MACE-MPA-0 (machine-learned potential) run on Ni3Sn in Pmmn finished: V/N = 13 Å³ per atom; vs measured: Ni3Sn (Fm-3m): volume 13.37 Å³/atom (diffraction)
DFT (PBE) run on CrWN2 in P-3m1 finished: V/N = 9 Å³ per atom
DFT (PBE) run on InAl3Ag4 in No. 187 finished: V/N = 18 Å³ per atom
PET-MAD-S 1.6+D3(BJ) (machine-learned potential) run on BaSr7Zn4S12 in Pm finished: V/N = 24 Å³ per atom
MACE-MPA-0 (machine-learned potential) run on Cu3InO2 in No. 166 (remark: doubtful: it relaxed to a cell whose proportions differ from the given one's by over 8%) finished: V/N = 16 Å³ per atom
DFT (PBE) run on rock-salt CaS in Fm-3m finished: V/N = 23 Å³ per atom; vs measured: volume 23.03 Å³/atom (diffraction)
DFT (PBE) run on WTiC2 in No. 166 finished: V/N = 10 Å³ per atom
DFT (LDA) run on SnGeTe2 in No. 8 finished: V/N = 28 Å³ per atom
MACE-MPA-0 (machine-learned potential) run on rocksalt YSe in No. 225 finished: V/N = 24 Å³ per atom; vs measured: volume 23.19 Å³/atom (diffraction)
PET-OMAD-S+D3(BJ) (machine-learned potential) run on Bi2SbAsSe3Te3 in No. 6 finished: V/N = 27 Å³ per atom
DFT (PBEsol) run on Al4GaInP6 in No. 8 finished: V/N = 21 Å³ per atom
DFT (LDA) run on 2H-TaS2 in No. 194 finished: V/N = 18 Å³ per atom; vs measured: volume 19.18 Å³/atom (diffraction)
DFT (LDA) run on L10 CoNi in P4/mmm finished: V/N = 10 Å³ per atom
DFT (PBEsol) run on AlMoGe in No. 153 finished: V/N = 15 Å³ per atom
SevenNet-0 (machine-learned potential) run on Ta2GaScO8 in No. 8 finished: V/N = 13 Å³ per atom
DFT (PBE) run on BiSnCuAu in No. 156 finished: V/N = 23 Å³ per atom
DFT (PBEsol) run on CuIrBeLi in No. 216 finished: V/N = 11 Å³ per atom
PET-OMat-S (machine-learned potential) run on alpha-InCuSe2 finished: V/N = 25 Å³ per atom; vs measured: volume 24.29 Å³/atom (diffraction)
MACE-MPA-0 (machine-learned potential) run on Cu2GeSe3 in No. 9 finished: V/N = 22 Å³ per atom; vs measured: volume 21.48 Å³/atom (293 K, diffraction)
DFT (PBEsol) run on Al5Cu4Fe in No. 12 finished: V/N = 13 Å³ per atom
rev-vdW-DF2 run on 3R graphite (C) finished: V/N = 9 Å³ per atom; vs measured: volume 8.74 Å³/atom (diffraction)
DFT (r2SCAN) run on Zn3HgTe3Se in No. 8 finished: V/N = 29 Å³ per atom
DFT (PBE) run on vacancy-ordered double perovskite Cs2MoCl6 in Fm-3m finished: V/N = 33 Å³ per atom; vs measured: volume 29.58 Å³/atom (293 K, diffraction)
DFT (PBEsol) run on GaAl3P4 in No. 215 finished: V/N = 21 Å³ per atom